First-principles data

Q: What does DFT-PBEsol give for hexagonal BeS2Zn in P63mc?
A: The elastic stiffness coefficient c13 is 46.14 GPa, the elastic stiffness coefficient c33 is 188.1 GPa, the elastic stiffness coefficient c44 is 38.92 GPa, the ν (Hill average) is 0.277, the isotropic aggregate VP is 6.498 km/s and the polycrystalline transverse sound velocity is 3.607 km/s.

Q: What does DFT-PBEsol give for tetragonal CuIn2Rh in P4/mmm?
A: The elastic stiffness coefficient c13 is 126.1 GPa, the elastic stiffness coefficient c33 is 150.0 GPa, the elastic stiffness coefficient c44 is 61.19 GPa, the Drude plasma energy ħω_p averaged over directions is 5.670 eV, the unscreened plasma energy in the basal plane is 5.300 eV and the c-axis unscreened plasma energy is 6.344 eV.

Task: estimate the DFT-PBEsol result for matlockite-type BaBrF.
Answer: elastic stiffness coefficient c13 34.68 GPa, elastic stiffness coefficient c33 55.06 GPa, elastic stiffness coefficient c44 19.83 GPa, ν (Hill average) 0.308, isotropic aggregate VP 3.588 km/s and polycrystalline transverse sound velocity 1.889 km/s
Experiment gives it a C13 of 34.3 GPa (sound velocities), a C33 of 55.4 GPa (sound velocities) and a C44 of 20.9 GPa (sound velocities).

Q: What does DFT-PBEsol give for chalcopyrite LGSe?
A: The elastic stiffness coefficient c13 is 34.22 GPa, the elastic stiffness coefficient c33 is 53.04 GPa, the elastic stiffness coefficient c44 is 26.30 GPa, the ν (Hill average) is 0.308, the isotropic aggregate VP is 3.814 km/s and the polycrystalline transverse sound velocity is 2.007 km/s.

Task: estimate the optB86b-vdW result for trigonal BeCdSSe in P3m1.
Answer: elastic stiffness coefficient c13 40.71 GPa, elastic stiffness coefficient c33 156.5 GPa, elastic stiffness coefficient c44 21.74 GPa, ν (Hill average) 0.326, isotropic aggregate VP 4.482 km/s and polycrystalline transverse sound velocity 2.275 km/s

Task: estimate the DFT-PBEsol result for TaNbC2 in P-3m1.
Answer: elastic stiffness coefficient c13 187.4 GPa, elastic stiffness coefficient c33 663.8 GPa, elastic stiffness coefficient c44 141.6 GPa, ν (Hill average) 0.262, isotropic aggregate VP 7.053 km/s and polycrystalline transverse sound velocity 4.004 km/s

Task: estimate the DFT-PBEsol result for hexagonal CNTaV in P-6m2.
Answer: elastic stiffness coefficient c13 108.7 GPa, elastic stiffness coefficient c33 671.0 GPa, elastic stiffness coefficient c44 126.0 GPa, ν (Hill average) 0.332, isotropic aggregate VP 6.642 km/s and polycrystalline transverse sound velocity 3.332 km/s

Task: estimate the DFT-PBEsol result for B2AsSb in R3m (+3% uniaxial strain along [0001]).
Answer: elastic stiffness coefficient c13 26.21 GPa, elastic stiffness coefficient c33 253.8 GPa, elastic stiffness coefficient c44 85.44 GPa, energy relative to the unstrained structure 11.61 meV/atom, axial stress under uniaxial loading (tensile positive) 7.816 GPa and ν (Hill average) 0.150

Q: What does DFT-PBEsol give for wurtzite zinc oxide (-1.5% biaxial strain in the (0001) plane)?
A: The elastic stiffness coefficient c13 is 121.4 GPa, the elastic stiffness coefficient c33 is 246.9 GPa, the elastic stiffness coefficient c44 is 32.42 GPa, the energy relative to the unstrained structure is 4.299 meV/atom, the average in-plane stress (tensile positive) is -3.213 GPa and the ν (Hill average) is 0.387.
In experiments on unstrained ZnO (P63mc), the C13 is 105.1 GPa (single crystal) and the Poisson's ratio is 0.36 (polycrystal, 298 K). In experiments on unstrained ZnO (hexagonal, P63mc), the C33 is 221 GPa (single crystal, 293 K, ultrasonic). In experiments on unstrained ZnO (zincite, P63mc), the C44 is 44.1 GPa (single crystal, 298 K).

Task: estimate the DFT-PBEsol result for rhombohedral ordered Cd0.5Mg0.5Te in R3m.
Answer: elastic stiffness coefficient c13 26.79 GPa, elastic stiffness coefficient c33 61.34 GPa, elastic stiffness coefficient c44 11.00 GPa, ν (Hill average) 0.352, isotropic aggregate VP 3.410 km/s and polycrystalline transverse sound velocity 1.629 km/s

Task: estimate the DFT-PBEsol result for rutile tin dioxide (+1.5% biaxial strain in the (001) plane).
Answer: elastic stiffness coefficient c13 127.2 GPa, elastic stiffness coefficient c33 403.0 GPa, elastic stiffness coefficient c44 83.46 GPa, energy relative to the unstrained structure 4.491 meV/atom, average in-plane stress (tensile positive) 4.091 GPa and ν (Hill average) 0.284
In experiments on unstrained SnO2 (P42/mnm), the C13 is 155.5 GPa (single crystal), the C33 is 449.6 GPa (single crystal) and the C44 is 103.1 GPa (single crystal, 300 K). In experiments on unstrained SnO2 (rutile, P42/mnm), the Poisson's ratio is 0.294 (298 K, Hill average from single-crystal constants, ultrasonic pulse).

Q: What does DFT-PBEsol give for MgGeN2 in R-3m?
A: The elastic stiffness coefficient c13 is 54.10 GPa, the elastic stiffness coefficient c33 is 432.9 GPa, the elastic stiffness coefficient c44 is 131.0 GPa, the ν (Hill average) is 0.193, the isotropic aggregate VP is 8.561 km/s and the polycrystalline transverse sound velocity is 5.279 km/s.

Q: What does DFT-PBEsol give for O3-NaO2Ti?
A: The elastic stiffness coefficient c13 is 60.46 GPa, the elastic stiffness coefficient c33 is 240.5 GPa, the elastic stiffness coefficient c44 is 71.48 GPa, the ν (Hill average) is 0.232, the isotropic aggregate VP is 7.822 km/s and the polycrystalline transverse sound velocity is 4.622 km/s.

Q: What does DFT-PBEsol give for gamma-MoC in P-6m2?
A: The elastic stiffness coefficient c13 is 180.4 GPa, the elastic stiffness coefficient c33 is 897.5 GPa, the elastic stiffness coefficient c44 is 275.3 GPa, the ν (Hill average) is 0.219, the isotropic aggregate VP is 9.014 km/s and the polycrystalline transverse sound velocity is 5.405 km/s.
When MoC (hexagonal) is measured, the Poisson's ratio is 0.204.

Task: estimate the DFT-PBEsol result for tetragonal GePdSi in I-4m2.
Answer: elastic stiffness coefficient c13 90.10 GPa, elastic stiffness coefficient c33 136.7 GPa, elastic stiffness coefficient c44 5.45 GPa, Drude plasma energy ħω_p averaged over directions 7.096 eV, unscreened plasma energy in the basal plane 7.066 eV and c-axis unscreened plasma energy 7.156 eV

Q: What does DFT-PBEsol give for L10 CdPd?
A: The elastic stiffness coefficient c13 is 129.7 GPa, the elastic stiffness coefficient c33 is 165.3 GPa, the elastic stiffness coefficient c44 is 78.26 GPa, the ν (Hill average) is 0.352, the isotropic aggregate VP is 4.270 km/s and the polycrystalline transverse sound velocity is 2.040 km/s.

Q: What does DFT-PBEsol give for HfNbSi2 in R-3m?
A: The elastic stiffness coefficient c13 is 123.9 GPa, the elastic stiffness coefficient c33 is 182.3 GPa, the elastic stiffness coefficient c44 is 111.9 GPa, the Drude plasma energy ħω_p averaged over directions is 4.093 eV, the unscreened plasma energy in the basal plane is 4.403 eV and the c-axis unscreened plasma energy is 3.389 eV.

Task: estimate the DFT-PBEsol result for tetragonal Al2AsGaP2 in I-4m2.
Answer: elastic stiffness coefficient c13 60.12 GPa, elastic stiffness coefficient c33 123.0 GPa, elastic stiffness coefficient c44 57.99 GPa, ν (Hill average) 0.264, hardness (Vickers, empirical estimate) 6.854 GPa and isotropic aggregate VP 6.441 km/s

Task: estimate the DFT-PBEsol result for tetragonal rubidium azide in P4/mmm.
Answer: elastic stiffness coefficient c13 11.21 GPa, elastic stiffness coefficient c33 70.93 GPa, elastic stiffness coefficient c44 0.93 GPa and ν (Hill average) 0.374

Q: What does DFT-PBEsol give for Li2ZrN2 in P-3m1 (+0.8% biaxial strain in the (0001) plane)?
A: The elastic stiffness coefficient c13 is 56.43 GPa, the elastic stiffness coefficient c33 is 204.7 GPa, the elastic stiffness coefficient c44 is 106.8 GPa, the energy relative to the unstrained structure is 1.533 meV/atom, the average in-plane stress (tensile positive) is 3.114 GPa and the ν (Hill average) is 0.164.

Task: estimate the DFT (LDA) result for tetragonal MoW2 in I4/mmm (on the lattice of NbW2).
Answer: elastic stiffness coefficient c13 168.2 GPa, elastic stiffness coefficient c33 472.9 GPa, elastic stiffness coefficient c44 118.1 GPa, ν (Hill average) 0.292, isotropic aggregate VP 5.251 km/s and polycrystalline transverse sound velocity 2.846 km/s

Task: estimate the DFT-PBEsol result for tetragonal BInN2 in P-4m2.
Answer: elastic stiffness coefficient c13 155.2 GPa, elastic stiffness coefficient c33 429.6 GPa, elastic stiffness coefficient c44 119.2 GPa, ν (Hill average) 0.278, isotropic aggregate VP 7.595 km/s and polycrystalline transverse sound velocity 4.209 km/s

Q: What does DFT-PBEsol give for trigonal CHfNNb in P3m1?
A: The elastic stiffness coefficient c13 is 144.1 GPa, the elastic stiffness coefficient c33 is 593.1 GPa, the elastic stiffness coefficient c44 is 123.8 GPa, the Drude plasma energy ħω_p averaged over directions is 3.382 eV, the unscreened plasma energy in the basal plane is 2.790 eV and the c-axis unscreened plasma energy is 4.331 eV.

Q: What does DFT-PBEsol give for tetragonal Ru2TaTi in P4/mmm?
A: The elastic stiffness coefficient c13 is 218.8 GPa, the elastic stiffness coefficient c33 is 323.2 GPa, the elastic stiffness coefficient c44 is 93.88 GPa, the Drude plasma energy ħω_p averaged over directions is 4.803 eV, the unscreened plasma energy in the basal plane is 4.711 eV and the c-axis unscreened plasma energy is 4.981 eV.